{"formula": "GaS (gallium(II) sulfide)", "sg": "R3m", "experiment": "a = 3.601, c = 23.38 Å (3-layer polytype, powder, X-ray diffraction); GaS (P63/mmc): density 3.86 g/cm³ (298 K)", "xc": "PBE+D3(BJ)", "lattice parameter a [Å]": 3.608, "lattice constant c [Å]": 23.07, "crystallographic density D_x [g cm⁻³]": 3.900, "⟨d_NN⟩ [Å]": 2.355, "mean interlayer distance [Å]": 7.690}
{"formula": "ilmenite-type zinc metastannate", "xc": "PBE", "bulk modulus [GPa]": 142}
{"formula": "BiSbSeTe2", "sg": "R3m", "case": "2D sheet, 2L", "xc": "r2SCAN+rVV10", "average electron effective mass [m_e]": 0.13}
{"formula": "AgO (silver(II) oxide)", "sg": "P4_2/mmc", "experiment": "Ag2O2 (P21/c): formation enthalpy -5.8 kcal/mol, or -0.0629 eV/atom (298 K)", "xc": "PBEsol", "remark": "doubtful", "formation energy per atom [eV/atom]": -0.16}
{"formula": "TaMoN2", "sg": "P63/mmc", "case": "neutral Ta vacancy, 32-atom cell", "xc": "LDA", "near-Fermi-level density of states (DOS, window half-width ≈ 0.4 eV) [states/eV per atom]": 0.341}
{"formula": "VO2 (vanadium dioxide)", "case": "(100) thin film, ~11 Å thick, outermost O replaced by Se", "xc": "RPBE", "net spin moment [μB per atom]": 0.35}
{"formula": "TaMo", "sg": "Cmmm", "xc": "revPBE", "near-Fermi-level density of states (DOS, window half-width ≈ 0.4 eV) [states/eV per atom]": 0.703}
{"formula": "NbP (niobium phosphide)", "sg": "I4_1md", "case": "(110) slab, 4.7 Å slab", "xc": "PBEsol", "⟨d_NN⟩ [Å]": 2.484, "vertical distance between the film's topmost and bottommost nuclei [Å]": 3.775, "shortest nearest-neighbor distance [Å]": 2.451}
{"formula": "C", "sg": "Fd-3m", "case": "(111) surface, 6.2 Å film, hydrogen-capped", "experiment": "bulk C (diamond, Fd-3m): band gap 5.5 eV (300 K)", "xc": "HSE06@PBE", "computed E_gap [eV]": 3.67}
{"formula": "Cd2InGa3O8", "sg": "R-3m", "case": "neutral cadmium antisite on the gallium site (Cd(Ga)), 28-atom supercell, referenced to the pure elements", "xc": "PBE", "formation energy E_f [eV]": 3.68}
{"formula": "GaAlNAs", "sg": "R3m", "xc": "PBE", "lattice parameter a [Å]": 3.625, "lattice constant c [Å]": 18.07, "crystallographic density D_x [g cm⁻³]": 4.496, "⟨d_NN⟩ [Å]": 2.077, "shortest nearest-neighbor distance [Å]": 1.885}
{"formula": "SnSSe", "sg": "P2_1/m", "xc": "HSE06", "computed lowest direct bandgap [eV]": 1.471}
{"formula": "AgBP2S6", "sg": "C2", "xc": "PBEsol", "harmonic average of the effective mass of holes over crystal directions [m_e]": 0.883}
{"formula": "rhombohedral Bi2Te3", "sg": "R-3m", "case": "sheet, 2 layers", "xc": "r2SCAN+D3(BJ)", "⟨d_NN⟩ [Å]": 3.097, "vertical distance between the top and bottom atoms [Å]": 18.03, "mean interlayer distance [Å]": 10.50}
{"formula": "gamma-lithium aluminate(001)", "case": "9.4 Å slab", "xc": "PBE", "remark": "doubtful: it includes the strain energy of another functional's geometry", "γ_surf [J m-2]": 1.61}
{"formula": "TiMo3C4", "sg": "P-6m2", "xc": "MACE-MPA-0 (machine-learned potential)", "stiffness matrix element C44 [GPa]": 100.8, "highest phonon frequency at q = 0 for the cell used in the calculation [cm-1]": 610.6}